According to HSEsol, La2Lu2N3F3 in Pm, monoclinic has a calculated bandgap of 2.2 eV. At the rev-vdW-DF2 level, FeTe in Cmme, orthorhombic (-2.4% biaxial strain in the (001) plane) shows a density of states within about 0.4 eV of the Fermi energy of 0.845 states/eV per atom, a highest spin moment of any atom of 1.737 μ_B, an E_strained − E_unstrained of 8.993 meV atom⁻¹ and an avg. in-plane stress (+ = tension) of -2.792 GPa. When unstrained FeTe (P4/nmm) is measured, the ordered moment is 2 μB (for Fe, approximate value, slight excess Fe, neutron diffraction). At the PET-OMat-S (machine-learned potential) level, CaMgAsBr in Pmm2, orthorhombic shows a lowest q = 0 optical phonon frequency ν_opt (minus sign if imaginary) of 60.39 1/cm. According to DFT (PBEsol), bcc Fe (-2.4% uniaxial strain along [001]) has a V/N of 11 Å³ per atom. In experiments on unstrained Fe (Im-3m), the volume is 11.76 Å³/atom (298 K, diffraction). According to DFT (PBEsol), cubic WO3 has a crystal density of 7.009 g cm⁻³, an average nearest-neighbor distance of 1.901 Å, a cell length a of 3.801 Å and a shortest interatomic distance involving W of 1.901 Å. Experiment gives WO3 (Pm-3m) a = 3.772 Å (powder). Experiment gives WO3 (P21/c) a density of 7.16 g/cm³ (crystalline, approximate). At the DFT (PBE) level, PtPdSi2 in Pmc21 (+1.2% biaxial strain in the (010) plane) shows a density of states within about 0.2 eV of the Fermi energy of 0.248 states/eV per atom. At the DFT (PBEsol) level, Ge2Si in I-4m2, tetragonal (+1% biaxial strain in the (110) plane) shows a m_e* of 0.26 m0. According to PBE+D3(BJ), Li4ClI3 in P3m1, trigonal has an E_form of -1.5 eV atom⁻¹.